When NaLiCrF₅ in P1̄ is calculated with PBE+U, the calculated k-mesh bandgap (can be wider than the actual bandgap, values under 0.1 eV given as 0) is 3.42 eV.
When PbSnO2 in Pma2 (+2% biaxial strain in the (001) plane) is calculated with LDA, the hole effective mass mh* harmonically averaged over directions is 1.167 m_e, the energy relative to the unstrained structure is 5.110 meV per atom and the average of the two in-plane principal stresses (tension taken as positive) is 2.207 GPa.
When Zr₂PtNiSn₂ in R3m (-3% [11̄00] uniaxial strain) is calculated with PBE, the V/N is 20 A^3/atom.
We ran rev-vdW-DF2 on tungsten mononitride in P6₃mc and found that its bulk modulus K is 309 GPa. Experimentally, WN (P-6m2) has a bulk modulus of 342 GPa (powder, hydrostatic volume compression).
When SnPbO₃ in Amm2 (biaxially strained by -3.6% in the (001) plane) is calculated with GLLB-SC, the CBM effective mass is 0.34 m_e.
We ran PBEsol on YBi₂FeO₆ in R3 and found that its calculated energy gap is 1.1 eV.
We ran r2SCAN on cesium sodium yttrium chloride in Fm3̄m and found that its V/N is 31 A^3/atom. As measured, it has a volume of 30.97 Å³/atom (diffraction).
We ran PBEsol on Hf3Nb3Al6C10 in P-3m1 and found that its theoretical density is 7.237 g cm⁻³, its mean nearest-neighbour (NN) spacing is 2.103 Å, its unit-cell parameter a is 3.285 Å, its cell length c is 26.92 Å and its mean distance between the Nb site and its first-shell neighbors is 2.248 Å.